First-principles data

| Formula | Space group | observed | Theory | Remark | Result |
|---|---|---|---|---|---|
| orthorhombic Pd3Se | Cmcm | - | DFT (r2SCAN) | - | total magnetic moment per atom 0.00 μ_B/atom |
| rhombohedral chromium diboride | R-3m | CrB2 (P6/mmm): ordered moment = 0.5 μB (for Cr, in a cycloidal order, by neutron scattering, on a very thin sample) | DFT (r2SCAN) | - | maximum local magnetic moment 1.83 Bohr magnetons; saturation magnetization 0.00 T; abs((N_↑ − N_↓)/(N_↑ + N_↓)) at E_F 0.00 %; E(lowest non-FM order) − E(FM) -36 meV per magnetic atom |
| trigonal O8Ti3Zn2(0001) slab | P3 | - | DFT (r2SCAN) | perhaps lowered by a distortion | γ_surf 0.87 J/m² |
| BiRuO4 | C2/c | - | r²SCAN+rVV10 | - | maximum local magnetic moment 1.34 Bohr magnetons; saturation magnetization 0.00 T; E(lowest non-FM order) − E(FM) -187.9 meV per magnetic atom |